With r²SCAN, we obtain for a copper-for-gallium substitution (CuGa) in GaCo2Ir2Mn2Si (space group P-4m2) (substituted fraction x = 1/4) a lattice parameter along the a axis of 4.126 angstrom, a c-axis lattice parameter of 5.885 angstrom, an average of the 8 shortest interatomic distances from the doping site of 2.581 angstrom and an atomic volume change ΔΩ/Ω0 of -0.494 %.
Calculations on Al substituting for Sn in LiNbOsSn (space group F-43m) (12.5% Al) with r²SCAN yield a lattice parameter along the a axis of 6.309 angstrom, an average of the 8 shortest interatomic distances from the doping site of 2.681 angstrom and an atomic volume change ΔΩ/Ω0 of -0.991 %.
With r²SCAN, we obtain for a selenium-for-silver substitution (SeAg) in Ag2O3 (space group Fdd2) (Se doping level: 8.33%) a lattice parameter along the a axis of 10.52 angstrom, a b-axis lattice constant of 12.93 angstrom, a c-axis lattice parameter of 3.731 angstrom, an average of the 4 shortest interatomic distances from the doping site of 1.882 angstrom and an atomic volume change ΔΩ/Ω0 of 1.265 %.
With r²SCAN, we obtain for HfSnS2 (space group R-3m) a lattice parameter along the a axis of 3.539 angstrom, a c-axis lattice parameter of 26.31 angstrom, a density ρ of 6.305 g/cm³, a ⟨dNN⟩ of 2.624 angstrom and a minimum distance between any two atoms of 2.541 angstrom.
Calculations on K2Ni3S4 (space group Fddd) with r²SCAN yield a lattice parameter along the a axis of 5.717 angstrom, a b-axis lattice constant of 10.01 angstrom, a c-axis lattice parameter of 26.12 angstrom, a density ρ of 3.401 g/cm³, a ⟨dNN⟩ of 2.450 angstrom and a minimum distance between any two atoms of 2.193 angstrom. Experimentally, it has a = 5.723, b = 10.04, c = 26.059 Å (single crystal, single-crystal diffraction, on the paper's own axes).
Calculations on AlMo2Nb2C3 (space group P63/mmc) with r²SCAN yield a lattice parameter along the a axis of 3.120 angstrom and a c-axis lattice parameter of 23.67 angstrom.
Calculations on Co2YbSi2 (space group Fmmm) with GGA-PBEsol yield a lattice parameter along the a axis of 5.383 angstrom, a b-axis lattice constant of 5.382 angstrom, a c-axis lattice parameter of 9.686 angstrom, a density ρ of 8.216 g/cm³, a ⟨dNN⟩ of 2.384 angstrom and a mean Co–neighbor distance (4 nearest neighbors) of 2.239 angstrom.
Calculations on a silicon-for-nickel substitution (SiNi) in NiBaO3 (space group P63mc) (substituted fraction x = 1/6) with GGA-PBEsol yield a lattice parameter along the a axis of 5.594 angstrom, a c-axis lattice parameter of 4.768 angstrom, an average of the 6 shortest interatomic distances from the doping site of 1.796 angstrom and an atomic volume change ΔΩ/Ω0 of -0.251 %.
Calculations on a tellurium-for-phosphorus substitution (TeP) in Ag2SrBaP2 (space group P-3m1) (substituted fraction x = 1/8) with r²SCAN yield a lattice parameter along the a axis of 4.493 angstrom, a c-axis lattice parameter of 8.754 angstrom, an average of the 3 shortest interatomic distances from the doping site of 2.856 angstrom and an atomic volume change ΔΩ/Ω0 of 3.277 %.
Calculations on W2Nb4C5 (space group C2) with r²SCAN yield a lattice parameter along the a axis of 5.406 angstrom, a b-axis lattice constant of 9.497 angstrom and a c-axis lattice parameter of 5.380 angstrom.
With GGA-PBEsol, we obtain for Bi2SmLi3 (space group P-3m1) a lattice parameter along the a axis of 4.681 angstrom, a c-axis lattice parameter of 7.304 angstrom, a density ρ of 7.057 g/cm³, a ⟨dNN⟩ of 2.895 angstrom and a minimum distance between any two atoms of 2.796 angstrom. In experiments on it, a = 4.64, c = 7.362 Å (200 K, diffraction).
With r²SCAN, we obtain for a chlorine-for-fluorine substitution (ClF) in Ag2SrBaTe2F2 (space group P4mm) (substituted fraction x = 1/8) a lattice parameter along the a axis of 4.472 angstrom, a c-axis lattice parameter of 9.839 angstrom, an average of the 4 shortest interatomic distances from the doping site of 2.866 angstrom and an atomic volume change ΔΩ/Ω0 of 2.757 %.